Simulation summary

[DFT-PBEsol] chalcopyrite MgSiP2 (space group I-42d): calculated widest gap near the Fermi level = 1.141 eV, calculated gap between filled and empty levels = 1.141 eV [measured: band gap 2.34 eV (chalcopyrite, UV-vis-NIR transmittance)]